Calculated properties

Calculations on a neutral As vacancy (site 2 of 5) in Ga6As5Sb (Pm) (48-atom cell) with HSE06 hybrid DFT yield a theoretical widest gap near the Fermi level of 0.352 eV and a theoretical gap between filled and empty levels of 0.000 eV.
With HSE06 hybrid DFT, we obtain for MgGeP2 (I-42d) a theoretical widest gap near the Fermi level of 2.124 eV and a theoretical gap between filled and empty levels of 2.124 eV. Experimentally, MgGeP2 (sphalerite, F-43m) has a band gap of 2.0 eV.
With DD-RSH-CAM, we obtain for carbon on the nitrogen site (C_{N}) (site 1 of 2) in CoN2O2I (#62) (site fraction 1/16) (remark: doubtful: the cells may be in different spin or electronic states, so their differences needn't come from the stated change) a theoretical widest gap near the Fermi level of 4.671 eV, a theoretical gap between filled and empty levels of 4.671 eV and a largest spin moment on one atom of 2.610 μB.
Calculations on GaSe (P-6m2) with DD-r2SCANH yield a theoretical widest gap near the Fermi level of 2.213 eV and a theoretical gap between filled and empty levels of 2.213 eV. Experiment gives it a band gap of 2.0 eV (300 K).
With DD-r2SCANH, we obtain for a neutral Hf vacancy in Hf2SnGeO8 (C2/m) (36-atom cell) (remark: doubtful) a theoretical widest gap near the Fermi level of 2.954 eV.
Calculations on Y3O4Cl (#63) with MS-PBEl yield a theoretical widest gap near the Fermi level of 4.874 eV and a theoretical gap between filled and empty levels of 4.874 eV.
With HSE06 hybrid DFT, we obtain for arsenic on the selenium site (As_{Se}) in Ag3TeSe3Br (#160) (site fraction 1/12) (remark: doubtful) a theoretical widest gap near the Fermi level of 0.930 eV.
Calculations on vanadium on the cadmium site in wurtzite CdTe (site fraction 1/18) with DFT (PBEsol) (remark: doubtful: the moment doesn't fit the electron count, so bands are partly filled on this k-mesh) yield a theoretical widest gap near the Fermi level of 0.369 eV and a theoretical gap between filled and empty levels of 0.000 eV. In the lab, CdTe (P63mc) shows a band gap of 1.47 eV (film, UV-Vis absorption).
Calculations on rhenium on the vanadium site (Re_{V}) in tetragonal scheelite BiVO4 (#88) (site fraction 1/4) with RS-DDH yield a theoretical widest gap near the Fermi level of 1.673 eV and a theoretical gap between filled and empty levels of 0.000 eV.
Calculations on the neutral platinum vacancy (V_{Pt}) in Hf2PtS6 (#164) (36-site supercell) with vdW-DF-cx yield a theoretical widest gap near the Fermi level of 0.310 eV and a theoretical gap between filled and empty levels of 0.310 eV.
With SCAN+rVV10, we obtain for SnS2 (#141) a theoretical widest gap near the Fermi level of 1.476 eV and a theoretical gap between filled and empty levels of 1.476 eV. When SnS2 (P-3m1) is measured, the band gap is 2.17 eV.
With HSE06 hybrid DFT, we obtain for a neutral hydrogen interstitial (H_{i}) in CdZn4SSe4 (#119) (30-site supercell) a theoretical widest gap near the Fermi level of 1.522 eV, a net spin moment of the cell of 1 μB and a largest spin moment on one atom of 0.117 μB.